* MoNb2N3 (P-3m1): PBEsol volume 10.2 Å³/atom
* wurtzite CdO (P63mc): CHGNet 0.3.0 (machine-learned potential) volume 17.1 Å³/atom [lab value: CdO (Fm-3m): volume 12.95 Å³/atom (diffraction)]
* KBi2 (Fd-3m, cubic): PET-OMAD-S (machine-learned potential) volume 35.1 Å³/atom
* TaWN2 (P3m1, trigonal), under biaxial strain of +1.5% in the (0001) plane: PBE volume 12.8 Å³/atom
* ThCN (C2/m, monoclinic), under biaxial strain of +1% in the (100) plane: SevenNet-l3i5 (machine-learned potential) volume 17.2 Å³/atom
* Li2MgSnGe2 (R3m, rhombohedral), under biaxial strain of +1.6% in the (0001) plane: PET-MAD-S 1.6 (machine-learned potential) volume 21.6 Å³/atom
* LaLiOS (P4/nmm, tetragonal): PBE volume 17.8 Å³/atom
* AuCu3Sn4 (C2/m, monoclinic), under biaxial strain of -1.5% in the (001) plane: PBE volume 20.6 Å³/atom
* BaMnSb2 (I4/mmm, tetragonal), pressure: 4 GPa: PBEsol volume 26.7 Å³/atom [lab value: BaMnSb2 (I4/mmm) at ambient pressure: volume 31.22 Å³/atom (diffraction)]
* RbLaS2 (R-3m, rhombohedral), uniaxial strain ∥ [0001]: -1.6%: PBEsol volume 29.5 Å³/atom [lab value: unstrained RbLaS2 (R-3m): volume 30.54 Å³/atom (293 K, diffraction)]
* TiNiGe2Si2 (C2, monoclinic): PBEsol volume 14.1 Å³/atom
* C3Si (P3m1, trigonal): PET-OMat-S (machine-learned potential) volume 8.2 Å³/atom
* YTaAg3Ga3 (P-4m2): r2SCAN volume 18.4 Å³/atom
* Mg2AsBr (R-3m, rhombohedral), under biaxial strain of +0.5% in the (10-10) plane: PBE volume 23.4 Å³/atom
* lonsdaleite Si, uniaxial strain ∥ [0001]: +0.8%: GFN1-xTB (tight binding) volume 22.1 Å³/atom [lab value: unstrained Si (Fd-3m): volume 20.02 Å³/atom (298 K, diffraction)]
* Ti2PdNiSi4 (Pm): PBEsol volume 14.1 Å³/atom
* rutile MgF2 (P42/mnm, tetragonal), under biaxial strain of -2.4% in the (001) plane: PBEsol volume 10.6 Å³/atom [lab value: unstrained MgF2 (P42/mnm): volume 10.87 Å³/atom (diffraction)]
* MgGeO3 (Cm), +0.5% uniaxial strain along [100]: PET-OMat-S+D3(BJ) (machine-learned potential) volume 11.0 Å³/atom [lab value: unstrained MgGeO3 (C2/c): volume 10.88 Å³/atom (293 K, diffraction)]
* ordered Cd0.5Hg0.5Te (Pmc21, orthorhombic): r2SCAN volume 35.4 Å³/atom
* In6PAs5 (P3m1, trigonal): PBEsol volume 27.8 Å³/atom
* cubic NiCr2O4, under biaxial strain of +3% in the (001) plane: rigid-ion Morse (force field) volume 10.7 Å³/atom [lab value: unstrained NiCr2O4 (Fd-3m): volume 10.24 Å³/atom (302 K, diffraction)]
* Ge2ZrTiO6 (Fm-3m, cubic): LAK volume 13.0 Å³/atom
* TiNi (Pmma), at 9 GPa: TPSS volume 12.5 Å³/atom [lab value: TiNi (P21/m) at ambient pressure: volume 13.69 Å³/atom (diffraction)]
* In2AuCl3 (P-3m1, trigonal), pressure: 3 GPa: r²SCAN+rVV10+SOC volume 25.0 Å³/atom
* Al2B2N3As (R3m), at 1 GPa: rev-vdW-DF2 volume 10.4 Å³/atom
* YN (P63/mmc), started as P63/mmc: PET-MAD-S 1.6 (machine-learned potential) volume 17.2 Å³/atom [lab value: YN (Fm-3m): volume 14.50 Å³/atom (diffraction)]
* SiO2 (Fd-3m): PBE+D2 volume 17.3 Å³/atom [lab value: volume 15.04 Å³/atom (diffraction)]
* KBaSnNbO6 (F-43m): r2SCAN volume 13.5 Å³/atom
* HfZr2TiO8 (C222, orthorhombic): SCAN volume 13.4 Å³/atom
* L10 PtZn (P4/mmm), +2% biaxial strain in the (001) plane: PBE volume 14.8 Å³/atom [lab value: unstrained PtZn (P4/mmm): volume 14.40 Å³/atom (diffraction)]
* SnZnO2 (P4mm, tetragonal): r²SCAN+rVV10 volume 16.7 Å³/atom
* CaCo2CO (Fmmm, orthorhombic), pressure: 4 GPa: PBE volume 13.7 Å³/atom